Calculated properties

Compound & Symmetry & Theory & Mean atomic volume [A^3/atom] & expt. \\
\hline
tetragonal Sr₅Ge₃ & I4/mcm & r2SCAN meta-GGA & 32.9 & volume = 32.61 Å³/atom (298 K, diffraction) \\
kagome Bi₅Ti₃Cs & - & r2SCAN meta-GGA & 31.6 & - \\
cubic Ga₁₂Ru & Im3̄m & r2SCAN meta-GGA & 17.2 & - \\
3R-calcium digermanide & R3̄m & r2SCAN meta-GGA & 23.9 & - \\